Q: What does r2SCAN+rVV10 give for Ta7S12 (C2/m)?
A: The volume is 19 Å³/atom.

Task: estimate the r2SCAN result for Au4Ga3Sb3 (P3m1).
Answer: density 10.21 g/cm³, energy above competing phases 84 meV/atom, cohesive energy 3.04 eV/atom and states at Fermi level 0.35 per eV per atom

Task: estimate the r2SCAN result for the (111) face of Mg4Ag3Al (Im-3m).
Answer: surface energy 1.0 J/m2

Task: estimate the r2SCAN result for the (11-20) surface of Zr3Cu4Ge2 (P-62m).
Answer: adsorption energy of whole NH3 in r2SCAN -1.27 eV

Task: estimate the r2SCAN result for Ba2In (Pnma) (remark: the magnetic order is undecided).
Answer: magnetic moment 0.2 μB/atom

Q: What does RPBE give for the (116) surface of Ca2Pt7AlAs3 (I-4m2) (remark: on (116), next to As and Ca)?
A: The energy of O2's fragments side by side in RPBE is -3.13 eV.

Task: estimate the r2SCAN result for MgPd2Al (P4/mmm).
Answer: volume 15 Å³/atom

Q: What does HSE06 give for BaSc2Te4 (Pnma)?
A: The computed band gap is 1.0 eV.

Q: What does HSE06 give for As16S17 (P2)?
A: The formation energy is -0.2 eV/atom.

Q: What does r2SCAN give for the (20-21) surface of TmNi3Ga2 (P6/mmm) (no spin)?
A: The work function is 4.4 eV.

Experimentally, YIn3 (Pm-3m) has a band gap of 0 eV (a metal, no gap).
Q: What does LDA give for AuCu3-type YIn3 (Pm-3m)?
A: The computed band gap is 0.0 eV.

Q: What does DD-r2SCANH with spin-orbit coupling give for BaSrLuBiO6 (Pc)?
A: The excess of the least direct gap over the band gap by DD-r2SCANH is 0.27 eV.

Task: estimate the r2SCAN result for the (211) face of SrPtSi (P2_13).
Answer: surface energy 1.2 J/m2

Task: estimate the r2SCAN result for Bi3ScO6 (R-3).
Answer: volume 16 Å³/atom

Q: What does r2SCAN give for ScP3O9 (P-1)?
A: The computed band gap is 6.0 eV.

Q: What does r2SCAN give for Mn6FeSnN2 (Fm-3m)?
A: The largest atomic moment is 2.99 μB, the magnetisation is 2.07 T, the size of the spin polarisation at Fermi level is 37 % and the lead of parallel spins over the best other order is 16 meV per magnetic atom.

Task: estimate the r2SCAN+rVV10 result for Na6GaAs3 (P-1).
Answer: magnetic moment 0.0 μB/atom

Task: estimate the r2SCAN result for the (110) face of LiAlS2 (I-42d).
Answer: ionization potential 6.6 eV

Experimentally, Zr (α (hcp), P63/mmc) has a mean surface energy of 1.9 J/m².
Q: What does r2SCAN give for the (111) surface of beta-Zr (Im-3m) (remark: perhaps lowered by a distortion)?
A: The surface energy is 1.5 J/m2.

Task: estimate the RPA on RPBE's orbitals, for r2SCAN+rVV10's lowest face result for LaSnBi (P4/nmm).
Answer: surface energy by the RPA 0.58 J/m²

Task: estimate the HSE06 result for La3CuSiS7 (P6_3).
Answer: computed band gap 2.6 eV

Q: What does the study of doping limits (r2SCAN+rVV10, against HSE06's band edges) give for Nd2PdTe3 (Pnma)?
A: The n-type doping limit below the conduction-band bottom is -0.41 eV, the p-type doping limit above the valence-band top is -0.84 eV and the lower doping limit is -0.84 eV.

Task: estimate the r2SCAN result for La2AgSi3 (Fmmm).
Answer: bulk modulus 89 GPa

Experimentally, Fe2B (I4/mcm) has a work function of 3.3 eV.
Task: estimate the r2SCAN result for the (103) face of tetragonal Fe2B.
Answer: work function 4.4 eV